AM05 run on Cs1 F6 Os1 (R-3m, No. 166) (remark: doubtful) finished: electron effective mass = 5.44 mₑ
HSE06 hybrid DFT run on Al1 Cd2 Li1 Se4 (I-4, No. 82) finished: lattice constant a = 5.896 angstrom, unit cell dimension c = 11.87 angstrom, mass density = 4.626 g/cc, avg. NN distance rNN = 2.482 angstrom
r2SCAN meta-GGA run on Ir1 Ta1 (Pmma, No. 51) finished: lattice constant a = 13.79 angstrom, lattice parameter b = 2.857 angstrom, unit cell dimension c = 4.827 angstrom, mass density = 19.55 g/cc, avg. NN distance rNN = 2.765 angstrom [experiment: a = 13.661, b = 2.83, c = 4.803 Å (diffraction, on the paper's own axes)]
DFT (PBEsol) run on Bi1 Eu1 Zn1 (P6_3/mmc, No. 194) finished: mass density = 9.262 g/cc, avg. NN distance rNN = 3.030 angstrom, lattice constant a = 4.948 angstrom, unit cell dimension c = 7.210 angstrom, average nearest-neighbor distance at the 3-coordinate Zn site = 2.857 angstrom
MACE-MPA-0 (machine-learned potential) run on moganite (SiO2) (C2/c), -0.8% biaxial strain in the (010) plane finished: total energy per atom referenced to zero strain = 0.458 meV/atom, average in-plane stress (tensile positive) = -0.668 GPa
r2SCAN+D3(BJ) run on C6NH6Br3 (P2_1/m, No. 11) (remark: doubtful) finished: electron effective mass = 2.37 mₑ
HSE06 hybrid DFT run on Al1 Mn1 (Pm-3m, No. 221), noncoplanar tetrahedral spin state (remark: doubtful: it includes the strain energy of another functional's geometry) finished: energy difference ΔE with respect to the FM-initialised solution = 59.67 meV per Mn atom
r2SCAN meta-GGA run on thortveitite-type Sc2Ge2O7 (C2/m, No. 12) finished: mass density = 4.175 g/cc, avg. NN distance rNN = 1.809 angstrom, lattice constant a = 6.572 angstrom, lattice parameter b = 8.731 angstrom, unit cell dimension c = 4.932 angstrom, angle β between the conventional lattice vectors a and c = 102.6 deg